With PBE, we obtain for a sheet of WS2 (-2% biaxial strain in its plane) a CBM depth below vacuum of 3.68 eV. With HSE06, we obtain for AlGa2InO6 (No. 146) a calculated bandgap energy of 4.39 eV. With r²SCAN, we obtain for cubic double perovskite ReZnBa2O6 a volume per atom of 13.4 A^3/atom. Calculations on Li2Al (Cmcm) with PW91 yield a calculated bandgap energy of 0.00 eV. With r2SCAN+rVV10, we obtain for Fe4SeTe3 (P4mm) (-4.5% uniaxial strain along [100]) a net spin moment of 1.20 μB per atom. With MACE-MPA-0+D3(BJ) (machine-learned potential), we obtain for Al2YLaO6 (No. 123) a ΔH_f of -3.52 eV per atom. In the lab, BP (F-43m) shows a band gap of 2.0 eV (300 K). With rev-vdW-DF2, we obtain for BP (P-6m2) a calculated bandgap energy of 0.62 eV. With PBE, we obtain for ordered In0.6Al0.4As (No. 8) ((100)-plane biaxial strain: -1.5%) an a-axis length of 14.06 angstrom, a b-axis length of 4.178 angstrom, a c lattice constant of 10.23 angstrom, a volumetric mass density of 4.857 g/cc, a mean distance to the closest neighbouring atom of 2.538 angstrom and a shortest As nearest-neighbour distance of 2.456 angstrom. Calculations on Sr4Mg3FeF16 (Cm) with PBE+U yield an a-axis length of 18.57 angstrom, a b-axis length of 4.022 angstrom, a c lattice constant of 11.36 angstrom and an angle between the a and c axes of the conventional cell of 126.8 degrees. With PBEsol, we obtain for TaZrCa2O6 (No. 123) a ΔH_f of -3.05 eV per atom. With CHGNet 0.3.0+D3(BJ) (machine-learned potential), we obtain for ZrSnSSe3 (P3m1) (-1% biaxial strain in the (0001) plane) a strain energy per atom of 0.834 meV/atom and a half-trace of the in-plane stress tensor (compression negative) of -0.602 GPa. Calculations on ZnSiN2 (P3m1) with PBE0 yield a calculated bandgap energy of 2.93 eV. Experiment gives Zr (hexagonal, P63/mmc) a density of 6.506 g/cm³ (293 K). With PBEsol, we obtain for zirconium (Zr) (No. 225) an a-axis length of 4.466 angstrom, a volumetric mass density of 6.801 g/cc and a mean distance to the closest neighbouring atom of 3.158 angstrom. Calculations on HfTa2Nb2C5 (Imm2) (+2% biaxial strain in the (001) plane) with PBE yield an a-axis length of 3.256 angstrom, a b-axis length of 4.590 angstrom, a c lattice constant of 15.78 angstrom, a volumetric mass density of 11.07 g/cc, a mean distance to the closest neighbouring atom of 2.257 angstrom and a shortest Hf nearest-neighbour distance of 2.295 angstrom. When SiC (R3m) is measured, the highest zone-centre phonon is 965 cm⁻¹ (15R, Raman). Calculations on 15R-SiC (R3m) with PBEsol (remark: without LO-TO splitting) yield an ω_max(Γ) of 921 1/cm. Calculations on CdIrTh (No. 189) with PBEsol yield an electronic DOS in a window of about ±0.2 eV centered on the Fermi energy of 0.734 states/eV per atom.